DFT results

* KRbMn2O3 (R-3m), at 3 GPa: LDA mean atomic volume 18.9 Å³/atom
* orthorhombic W5Ge3Si7 (Fmm2), -1% uniaxial strain along [100]: PBE mean atomic volume 14.1 Å³/atom
* layered hexagonal AlN (P63/mmc), -1.5% biaxial strain in the (10-10) plane: rev-vdW-DF2 mean atomic volume 9.8 Å³/atom [expt.: unstrained AlN (P63mc): volume 10.43 Å³/atom (diffraction)]
* chalcopyrite ZnGeAs2 (I-42d), +1.5% uniaxial strain along [001]: PBE mean atomic volume 23.7 Å³/atom [expt.: unstrained ZnGeAs2 (I-42d): volume 22.40 Å³/atom (diffraction)]
* monoclinic ZrSiC2 (Cm), at 6 GPa: PET-OMat-S (machine-learned potential) mean atomic volume 11.9 Å³/atom
* orthorhombic In2TeS (Fmmm), -1% biaxial strain in the (001) plane: MACE-MPA-0 (machine-learned potential) mean atomic volume 30.8 Å³/atom
* monoclinic GeSi3 (P2/m), -0.8% biaxial strain in the (100) plane: PBEsol mean atomic volume 20.4 Å³/atom
* trigonal Ge5Si (P-3m1), -3% biaxial strain in the (0001) plane: r2SCAN mean atomic volume 21.1 Å³/atom
* tetragonal chromium iron ruthenium nitride (Cr2FeRuN) (P4/mmm), at 3 GPa: SevenNet-l3i5 (machine-learned potential) mean atomic volume 10.7 Å³/atom
* orthorhombic tin silicide (SnSi) (Pmma), -3% biaxial strain in the (010) plane: PBEsol mean atomic volume 25.9 Å³/atom
* NbMoN2 (P-3m1), -0.8% biaxial strain in the (0001) plane: PET-OMat-S (machine-learned potential) mean atomic volume 10.4 Å³/atom
* trigonal cadmium mercury beryllium sulfide (CdHgBe2S4) (P3m1), +0.75% uniaxial strain along [0001]: PBE+rVV10L mean atomic volume 19.8 Å³/atom
* ReFe3N (Pm-3m): PBEsol mean atomic volume 10.5 Å³/atom
* body-centered cubic Na: PBEsol+SOC mean atomic volume 35.8 Å³/atom [expt.: volume 37.98 Å³/atom (78 K, diffraction)]
* tetragonal strontium titanium manganese oxide (Sr2TiMnO6) (P4/mmm), -0.8% biaxial strain in the (001) plane: PBE (remark: not the ground state) mean atomic volume 11.6 Å³/atom
* hexagonal CdPbSSe (P-6m2), at 1.5 GPa: PET-OMAD-S+D3(BJ) (machine-learned potential) mean atomic volume 28.3 Å³/atom
* monoclinic titanium nickel silicide (Ti3NiSi4) (Pm), -1% biaxial strain in the (001) plane: PBE mean atomic volume 14.2 Å³/atom
* K2PdCl4 (P4/mmm), +1.5% biaxial strain in the (001) plane: SCAN mean atomic volume 29.2 Å³/atom [expt.: unstrained K2PdCl4 (P4/mmm): volume 28.77 Å³/atom (diffraction)]
* tetragonal lanthanum chromium oxide (La2CrO6) (I-42m), -0.5% biaxial strain in the (001) plane: PBE mean atomic volume 15.9 Å³/atom [expt.: unstrained La2CrO6 (C2/c): volume 14.26 Å³/atom (diffraction)]
* orthorhombic yttrium scandium nitride (YSc4N5) (Immm), -2% biaxial strain in the (100) plane: PET-MAD-S 1.6 (machine-learned potential) mean atomic volume 11.6 Å³/atom
* magnetite (Fe3O4), +2% uniaxial strain along [001]: PBEsol mean atomic volume 10.1 Å³/atom [expt.: unstrained Fe3O4 (Fd-3m): volume 10.57 Å³/atom (diffraction)]
* orthorhombic AlInPAs (Pmm2): WC mean atomic volume 24.0 Å³/atom
* hexagonal MnBi intermetallic (P6_3/mmc), -2.25% biaxial strain in the (11-20) plane: PET-OMat-S (machine-learned potential) mean atomic volume 22.7 Å³/atom
* tetragonal lead aluminum niobium oxide (Pb2AlNbO6) (P4/mmm): PET-OMat-S (machine-learned potential) mean atomic volume 12.7 Å³/atom
* rhombohedral zirconium tin selenide (ZrSn3Se8) (R-3m): LDA mean atomic volume 25.3 Å³/atom
* tetragonal lead titanium tin oxide (Pb2TiSnO6) (P4/mmm): AM05 mean atomic volume 13.0 Å³/atom
* orthorhombic WMo intermetallic (Pmm2): PBEsol mean atomic volume 15.5 Å³/atom
* NbWAl6 (P4/mmm): optB86b-vdW mean atomic volume 15.4 Å³/atom
* monoclinic Re4S3Se4Te (Pm): rev-vdW-DF2 mean atomic volume 20.2 Å³/atom
* orthorhombic AlB3N4 (Imm2), at 2 GPa: GFN1-xTB (tight binding) mean atomic volume 10.3 Å³/atom
* rhombohedral GeSi7 (R3m), -1.5% biaxial strain in the (0001) plane: GFN1-xTB (tight binding) mean atomic volume 21.8 Å³/atom
* hexagonal AsVSe4 (P-6m2): PBE+D3(BJ) mean atomic volume 20.9 Å³/atom